LDA gives LaFe4P12 (Im-3) (+1.5% biaxial strain in the (001) plane) an energy relative to the unstrained cell of 7.588 meV/atom and a mean in-plane stress, positive in tension of 5.777 GPa.

LDA gives SrSnHf2O6 (P4/mmm) a computed band gap of 2.85 eV.

PBE+U gives NaCr4F13 (I-4, no. 82) a lattice constant a of 9.135 Å and a lattice constant c of 4.976 Å.

HSE06 gives Ba2LiScO4 (P4/mmm, no. 123) (-1% equibiaxial strain in (001)) a computed smallest direct gap of 3.213 eV.

r2SCAN gives SnSiGe2 (P3m1, no. 156) (remark: without LO-TO splitting) a highest zone-center phonon of 385 cm⁻¹.

PBE gives Hf6NiSb2 (P-62m, no. 189) (-1% equibiaxial strain in (0001)) a density of states within about 0.2 eV of the Fermi level of 0.610 states/eV per atom.

WC gives Ti2Nb3CrN6 (P3m1, no. 156) (uniaxial strain ∥ [11-20]: -2%) a density of states within about 0.4 eV of the Fermi level of 0.413 states/eV per atom, a spin polarisation near the Fermi level of -1.22 % and a largest spin moment on one atom of 2.174 μB.

PET-OMAD-S (machine-learned potential) gives AlGaSb2 (P-4m2) a volume of 28.8 Å³ per atom.

HSE06@PBE gives PbB2SiO6 (R-3, no. 148) (keeping the PbB2GeO6 lattice) a computed band gap of 5.78 eV.

PBE gives Cd2SSe (P3m1) (-1.2% biaxial strain in the (0001) plane) (remark: doubtful) a mean electronic relative permittivity of 7.101 and a long-wavelength refractive index (mean over directions) of 2.665. As measured, Cd2SSe (alloy, P63mc) has a refractive index of 2.35 (film, transmission).

PBE predicts that AgNi2Al (P3m1, no. 156) (-2.4% equibiaxial strain in (10-10)) has a lattice constant c of 8.162 Å, a density of 7.863 g/cm³, a mean distance to the nearest neighbour of 2.491 Å, a shortest distance from Al to its first shell of neighbours of 2.416 Å, a longest distance from Al to its first shell of neighbours of 2.781 Å and a strain normal to the (10-10) plane of 2.544 %.

PET-OMAD-S (machine-learned potential) predicts that Mo (Im-3m) (+2.4% biaxial strain in the (001) plane, other dimensions held) has an energy relative to the unstrained cell of 31.34 meV/atom and a mean in-plane stress, positive in tension of 12.99 GPa.

r2SCAN gives Hf2GeSiO8 (I-4) a formation energy of -3.18 eV per atom.

PBE gives Pb2TiSnO6 (P4/mmm, no. 123) (remark: doubtful: it includes the strain energy of another functional's geometry) a formation energy of -1.78 eV per atom.

PBEsol predicts that Y2ScBN4 (Cm) has a formation energy of -1.28 eV per atom.

PBEsol predicts that W3Ni2Al4 (C222) (at 2.5 GPa) has a density of states within about 0.2 eV of the Fermi level of 0.726 states/eV per atom.

PW91 predicts that an atomically thin sheet of Mo3Se5S (+1.5% equibiaxial in-plane strain) (remark: doubtful) has an electron affinity of 4.31 eV.

PBE predicts that zinc silicon nitride (P-6m2, no. 187) has a formation energy of 0.32 eV per atom.

MACE-MPA-0 (machine-learned potential) gives Sn2CO6 (C222, no. 21) (remark: doubtful: it relaxed to a cell whose proportions differ from the given one's by over 8%) a volume of 16.8 Å³ per atom.

PBE predicts that Pd5BiSn (R3m, no. 160) has a density of 10.97 g/cm³, a mean distance to the nearest neighbour of 2.686 Å, a lattice constant a of 4.594 Å, a lattice constant c of 21.37 Å and a mean distance from the Bi site to its 13 nearest neighbours of 3.053 Å.

GFN1-xTB (tight binding) predicts that Nb3ReS4Se4 (P3m1, no. 156) (under an applied pressure of 4 GPa) has a computed band gap of 0.00 eV.

PBE gives 8H-zinc monosulfide (P63mc, no. 186) (+0.8% equibiaxial strain in (0001)) an electron effective mass of 0.17 electron masses. Measurements on unstrained ZnS (F-43m) find an electron mass of 0.2 m_e (infrared cyclotron resonance in pulsed fields).

PBE+D3(BJ) gives Ga8Se5S3 (P3m1) (+1% biaxial strain in the (0001) plane) a volume of 23.7 Å³ per atom.

MACE-MPA-0 (machine-learned potential) gives Ba2BiSbO6 (R-3) (-1.6% biaxial strain in the (10-10) plane) an energy relative to the unstrained cell of 4.484 meV/atom and a mean in-plane stress, positive in tension of -2.825 GPa.

MACE-MPA-0 (machine-learned potential) gives Ca4SbBiO (I4mm, no. 107) an elastic constant C44 of 29.28 GPa.

TPSS gives WTi3O8 (P2/m, no. 10) (under an applied pressure of 5 GPa) a computed band gap of 0.00 eV.

PBEsol gives NaLiO2 (P3m1, no. 156) an electron effective mass of 0.75 electron masses.

PBE gives VW2N3 (R32, no. 155) (R32 atomic arrangement with 42% mixed pairs) (remark: doubtful: it includes the strain energy of another functional's geometry) a formation energy of -0.67 eV per atom.

PBEsol gives lithium manganese(II) phosphate (I-4, no. 82) a volume of 12.4 Å³ per atom. Measurements on LiMnPO4 (Pnma) find a volume of 10.81 Å³/atom (diffraction).

PW91 gives Cs3Rb (Fm-3m, no. 225) (biaxially strained by +2% in the (111) plane, cell otherwise fixed) a density of states within about 0.2 eV of the Fermi level of 0.727 states/eV per atom and a mean Fermi velocity of 6.043 10⁵ m/s.

LDA predicts that BaSrSi4 (P2/m, no. 10) (remark: doubtful: it includes the strain energy of another functional's geometry) has a formation energy of -0.43 eV per atom.

r2SCAN gives TaNbN (P3m1, no. 156) (uniaxial strain ∥ [0001]: +1%) a volume of 13.7 Å³ per atom.